- CsF6FeMn (Imma): r2SCAN largest atomic moment 4.05 μB, magnetisation 0.00 T, size of the spin polarisation at Fermi level 100 %, lead of parallel spins over the best other order -105 meV per magnetic atom
- AlFe2V (Cmmm): r2SCAN magnetic moment 0.00 μB per atom
- BiO3Pm (Cm): r2SCAN (remark: 4f moments left out) magnetic moment 0.00 μB per atom
- potassium tetrafluoroberyllate (K2BeF4) (Fd-3m): r2SCAN density 2.67 g/cm³, cohesive energy 4.45 eV/atom
- GeTeZr (P4/nmm): PBEsol volume 21.1 Å³ per atom; vs measured: volume = 21.42 Å³/atom (diffraction)
- cesium cadmium bromide (CsCdBr3) (Imma), gap: HSE06, wavelength: 589, thickness: 500: r2SCAN+rVV10 with independent particles and HSE06's gap spread of the onset of absorption between polarisations 0.01 eV, absorption coefficient at 589 nm 0.02 per μm, limiting solar efficiency of a film 500 nm thick 11.6 %, electronic permittivity by independent particles 3.76
- CaFe2O4 (Fd-3m): r2SCAN+U calculated least direct gap 2.45 eV; vs measured: CaFe2O4 (orthorhombic, Pnma): band gap = 1.9 eV
- HfIr3NbZn (P4/nmm): r2SCAN shear modulus 99 GPa, Young's modulus 261 GPa
- BaGd2O4 (Pnma): HSE06 magnetic moment 0.00 μB per atom
- CsCl2 (I4/mmm): r2SCAN+rVV10 magnetic moment 0.00 μB per atom
- magnesium aluminate spinel: r2SCAN+rVV10 magnetic moment 0.00 μB per atom
- Cl3NaO2Tl2 (Pmmn): r2SCAN+rVV10 volume 21.5 Å³ per atom
- FeMn2O6Sb (R3): r2SCAN largest atomic moment 4.07 μB, magnetisation 0.52 T, lead of parallel spins over the best other order -175 meV per magnetic atom; vs measured: FeMn2O6Sb (ilmenite-type, Fe/Sb disordered, R-3): saturation moment per atom = 0.435 μB (ceramic, 10 K, SQUID magnetometry)
- Br3RbTi (P63/mmc): r2SCAN+rVV10 density 4.15 g/cm³, energy above competing phases -42 meV/atom, cohesive energy 3.69 eV/atom
- F6H6Na2O (C2/m), orbitals: F H Na O: r2SCAN+rVV10 share of O p at the top of a free layer's filled states 49 %, share of F s at the bottom of a free layer's empty states 16 %, share of F p at the bottom of a free layer's empty states 1 %, share of H s at the bottom of a free layer's empty states 15 %, share of Na s at the bottom of a free layer's empty states 62 %, share of O s at the bottom of a free layer's empty states 2 %
- Cs2AgNbSe4 (I-4): HSE06 calculated least direct gap 1.88 eV
- O8PbSe2Tl2 (R-3m): r2SCAN+rVV10 calculated band gap 3.93 eV
- Rb2FeO4 (P-3m1): r2SCAN+U volume 19.1 Å³ per atom
- Zr2Fe3Al (R-3m): r2SCAN formation energy -0.29 eV per atom
- potassium cadmium trichloride (KCdCl3) (Pnma): r2SCAN+rVV10 density 3.42 g/cm³, energy above competing phases -29 meV/atom, cohesive energy 3.06 eV/atom; vs measured: density = 3.33 g/cm³ (E24)
- molybdite (molybdenum trioxide): r2SCAN+rVV10 density 4.83 g/cm³, energy above competing phases 24 meV/atom, cohesive energy 5.71 eV/atom; vs measured: density = 4.692 g/cm³ (orthorhombic), cohesive energy = 2136 kJ/mol (orthorhombic, atomization energy at 0 K)
- Na3Ni4O8 (P1): PBE+U formation energy -1.14 eV per atom
- K2LiNi3O8 (R-3m): r2SCAN largest atomic moment 0.13 μB, magnetisation 0.07 T, size of the spin polarisation at Fermi level 100 %, lead of parallel spins over the best other order 11 meV per magnetic atom
- mercury telluride (HgTe) (Pnma): r2SCAN magnetic moment 0.00 μB per atom
- C2CaN2Pt (Cmcm): r2SCAN density 4.65 g/cm³, energy above competing phases 223 meV/atom, cohesive energy 5.89 eV/atom, states at Fermi level 0.06 per eV per atom
- La3Se3Sn (P4/nmm): r2SCAN+rVV10 density 6.44 g/cm³, energy above competing phases -7 meV/atom
- Ba2BeBiN (P21/m), no spin: r2SCAN+rVV10 formation energy -0.99 eV per atom
- K2MnO4V (Pc), double counting: following, kelvin: 600: PBEsol+DMFT at 600 K, paramagnetic paramagnet's largest lasting local moment along one axis by DMFT 4.8 μB, largest instantaneous local moment along one axis by DMFT 4.80 μB
- NpO5Tl4 (I4/m): r2SCAN largest atomic moment 1.01 μB, magnetisation 0.00 T, lead of parallel spins over the best other order -4 meV per magnetic atom
- K3LiN4O12 (R3m), spin-restricted: r2SCANh formation energy -0.99 eV per atom
- LiCa2AuP2 (P-6m2): r2SCAN+rVV10 density 4.82 g/cm³, energy above competing phases 26 meV/atom, cohesive energy 3.91 eV/atom
- Fe2Li3NiO6 (P-1): r2SCAN+U magnetic moment 0.00 μB per atom